First-principles data

| crystal | symmetry | system | theory | remark | result | experiment |
|---|---|---|---|---|---|---|
| S | Pmma | - | GGA-PBE | doubtful | V/N 22.8 Å³ per atom | S (Fddd): volume 25.76 Å³/atom (298 K, diffraction) |
| WMoO6 | - | 2D sheet, both in-plane lattice constants changed by +2% | HSE | doubtful | electron affinity (EA) 8.38 eV | - |
| CuSn | R-3m | - | PET-OMAD-S (machine-learned potential) | - | V/N 18.2 Å³ per atom | CuSn (P63/mmc): volume 19.33 Å³/atom (diffraction) |
| Hg7S6Se | Imm2 | - | Stillinger-Weber (force field) | - | lowest zone-center optical phonon frequency (negative if imaginary) 32.74 cm⁻¹ | - |
| ZrSSe | - | 2D sheet, using the SnSSe cell parameters | RPBE | - | electron affinity (EA) 5.04 eV | - |
| SnReS4 | Imma | - | GGA-PBE | - | crystal density 5.187 g cm⁻³; mean NN distance 2.422 Å; lattice parameter along the a axis 6.530 Å; lattice constant b 7.823 Å; c lattice constant 10.86 Å; ⟨d⟩ from the Re site to its 6 NNs 2.394 Å | - |
| Si3C | R3m | pressure: 20 GPa | GGA-PBEsol | - | DOS within ~0.2 eV of E_F 0.336 states/eV per atom; Fermi velocity averaged over the Fermi surface 9.286 10⁵ m/s | - |
| InAlSb2 | P-4m2 | -2.25% biaxial strain in the (001) plane, other dimensions held | GGA-PBE | - | mean NN distance 2.707 Å; shortest Al–neighbor distance in the first coordination shell 2.674 Å; maximum distance from Al to its first-shell neighbors 2.674 Å | - |
| cubic perovskite KNiF3 | Pm-3m | - | PBEsol+U | - | largest local spin magnetic moment μ_spin 1.784 μB | ordered moment 2.2 μB (cubic, for Ni, 4.2 K) |
| Ga3AlN4 | P3m1 | - | LDA | - | electron band mass 0.22 m₀ | - |
| SnGeSi3 | R3m | - | LDA | - | ΔH_f 0.10 eV atom⁻¹ | - |
| GaAlNAs | P3m1 | - | PET-MAD-S 1.6 (machine-learned potential) | - | V/N 16.1 Å³ per atom | - |